{"formula": "wurtz-kesterite Ag2ZnSiS4", "case": "-3% [001] uniaxial strain, lateral dimensions fixed", "xc": "LDA", "calculated direct band gap [eV]": 2.054, "observed": "unstrained Ag2ZnSiS4 (monoclinic, Pc): band gap 3.28 eV (direct)"}
{"formula": "NbNi2Ag", "sg": "P4/mmm, tetragonal", "xc": "r²SCAN", "electronic density of states near the Fermi level (within about 0.2 eV) [states/eV per atom]": 0.739, "avg. Fermi velocity v_F [10⁵ m/s]": 3.872}
{"formula": "WCo3Al2", "sg": "P4/mmm", "xc": "MS-PBEl", "electronic density of states near the Fermi level (within about 0.2 eV) [states/eV per atom]": 0.385}
{"formula": "BaCaZnTe3", "sg": "Cmcm, orthorhombic", "xc": "r²SCAN", "enthalpy of formation [eV per atom]": -1.51}
{"formula": "LaZr3Al8", "sg": "P3m1, trigonal", "xc": "PBEsol", "softest optical mode frequency at q = 0 (negative if unstable) [cm^-1]": 117.0}
{"formula": "SrCaCdAsSb", "sg": "Cmc21, orthorhombic", "case": "uniaxial strain ε = -1% along [100]", "xc": "PBEsol", "E(ε) − E(0) [meV/atom]": 0.675, "σ (uniaxial, tension positive) [GPa]": -0.765}
{"formula": "Rb3RhH6", "sg": "Fm-3m, cubic", "xc": "r²SCAN", "ε(0)": 7.4}
{"formula": "NiAuIn2", "sg": "P4/mmm", "case": "at 10 GPa", "xc": "HSE06", "remark": "doubtful: it relaxed to a cell whose proportions differ from the given one's by over 8%", "electronic density of states near the Fermi level (within about 0.2 eV) [states/eV per atom]": 0.184, "avg. Fermi velocity v_F [10⁵ m/s]": 13.03}
{"formula": "δ-GaSe", "sg": "P63mc", "case": "-1% uniaxial strain along [1-100]", "xc": "r²SCAN+D3(BJ)", "remark": "without LO-TO splitting", "ω_max(Γ) [cm^-1]": 312, "observed": "unstrained GaSe (ε, P-6m2): highest zone-centre phonon 308 cm⁻¹ (298 K, A1' mode, Raman)"}
{"formula": "MgZnHgCl6", "sg": "Cm, monoclinic", "xc": "r²SCAN+D3(BJ)", "remark": "doubtful", "reciprocal of the direction-averaged inverse hole effective mass [m_e]": 1.221}
{"formula": "BaLaZn2Si2", "sg": "P-3m1, trigonal", "case": "under biaxial strain of +2% in the (0001) plane", "xc": "sX-LDA", "calculated VBM–CBM gap [eV]": 0.00}
{"formula": "RbK5P2", "sg": "P3m1", "case": "+1.5% biaxial strain in the (0001) plane, other dimensions held", "xc": "Hartree-Fock", "E(ε) − E(0) [meV/atom]": 1.967, "average in-plane normal stress (+ tensile, − compressive) [GPa]": 0.510}
{"formula": "chalcopyrite zinc silicon nitride", "xc": "LDA", "compression modulus [GPa]": 222}
{"formula": "HfWB2", "sg": "Amm2, orthorhombic", "xc": "PBEsol", "Voigt-Reuss-Hill Poisson ratio ν_VRH": 0.199, "aggregate compressional wave velocity V_P [km/s]": 6.237, "v_t (polycrystal) [km/s]": 3.823, "elastic Debye temperature θ_D [K]": 561.2}
{"formula": "CdSiN2", "sg": "I-42d, tetragonal", "case": "under biaxial strain of -1.5% in the (001) plane", "xc": "PET-OMAD-S (machine-learned potential)", "mean atomic volume [Å^3/atom]": 11.6}
{"formula": "Lu2PdAg", "sg": "P4/mmm, tetragonal", "xc": "MACE-MPA-0 (machine-learned potential)", "mean atomic volume [Å^3/atom]": 21.6}
{"formula": "AgCuF6", "sg": "P312, trigonal", "xc": "AM05+U", "remark": "doubtful: the cell isn't fully relaxed", "mean atomic volume [Å^3/atom]": 12.0}
{"formula": "PtNi", "sg": "R-3m, rhombohedral", "case": "under biaxial strain of +1% in the (11-20) plane", "xc": "optB86b-vdW", "electronic density of states near the Fermi level (within about 0.2 eV) [states/eV per atom]": 1.520, "avg. Fermi velocity v_F [10⁵ m/s]": 3.213, "DOS spin polarization near E_F [%]": -65.36, "max. atomic spin moment m_s [μB]": 0.761, "observed": "unstrained Ni0.5Pt0.5 (alloy, Fm-3m): ordered moment 0.28 μB (for Ni, magnetic diffuse neutron scattering)"}
{"formula": "TaVSiC3", "sg": "P3m1, trigonal", "xc": "PET-OMat-S (machine-learned potential)", "remark": "without LO-TO splitting", "ω_max(Γ) [cm^-1]": 720}
{"formula": "Mg2CuAlSe4", "sg": "I-42m, tetragonal", "case": "under biaxial strain of -3% in the (100) plane", "xc": "SOGGA", "mean atomic volume [Å^3/atom]": 23.0}
{"formula": "Sr5Ca3N4Se", "sg": "Cm, monoclinic", "xc": "r²SCAN+D3(BJ)-ATM", "calculated VBM–CBM gap [eV]": 0.42}
{"formula": "HgHfCl6", "sg": "R-3, rhombohedral", "xc": "r²SCAN", "calculated direct band gap [eV]": 2.554}
{"formula": "AlHfPd2", "sg": "P4/mmm, tetragonal", "case": "fixed MgHfPd2 cell", "xc": "r²SCAN", "electronic density of states near the Fermi level (within about 0.2 eV) [states/eV per atom]": 0.633, "avg. Fermi velocity v_F [10⁵ m/s]": 5.335, "direction-averaged Drude plasma frequency [eV]": 5.653, "ω_p (basal plane) [eV]": 5.719, "ħω_p,c [eV]": 5.517, "direction-averaged ρλ [10⁻¹⁶ Ω m²]": 9.486}
{"formula": "NaLiCuPS4", "sg": "I-4, tetragonal", "xc": "PET-OMAD-S+D3(BJ) (machine-learned potential)", "remark": "doubtful: it relaxed to a cell whose proportions differ from the given one's by over 8%", "enthalpy of formation [eV per atom]": -0.82}